* AlInCu2Te4 (#82): r2SCAN (remark: without LO-TO splitting) top optical phonon 298 cm-1
* SnHf2N MAX phase: HSE06 (remark: without LO-TO splitting) top optical phonon 535 cm-1
* CaLaAu4 (Imm2): PET-OMat-S (machine-learned potential) (remark: without LO-TO splitting) top optical phonon 168 cm-1
* SnCdCu2Te4 (#121), ε_[100] = +1.5%, uniaxial: r2SCAN (remark: without LO-TO splitting) top optical phonon 186 cm-1; vs experiment: unstrained SnCdCu2Te4 (I-42m): highest zone-centre phonon = 196 cm⁻¹ (powder, Raman)
* AlBN2 (P-4m2): PBEsol (remark: without LO-TO splitting) top optical phonon 938 cm-1
* GaZn2SrSi (#107), ε_[100] = +1.6%, uniaxial: HSE06 (remark: without LO-TO splitting) top optical phonon 313 cm-1
* VGe2I6 (#12): rVV10 (remark: without LO-TO splitting) top optical phonon 189 cm-1
* ZnSc2 (#139): PET-OMAD-S (machine-learned potential) (remark: without LO-TO splitting) top optical phonon 194 cm-1
* Ti3Zr3Ge2P (#189): MACE-MPA-0 (machine-learned potential) (remark: without LO-TO splitting) top optical phonon 365 cm-1
* SnSrK2Te4 (#121), ε_[100] = -0.75%, uniaxial: r2SCAN (remark: without LO-TO splitting) top optical phonon 180 cm-1
* Ru2ScGeP (#107): HSE06 (remark: without LO-TO splitting) top optical phonon 443 cm-1
* VSe (vanadium monoselenide) (#194), (0001) in-plane biaxial strain of -2.4%: PBEsol (remark: not the ground state; without LO-TO splitting) top optical phonon 259 cm-1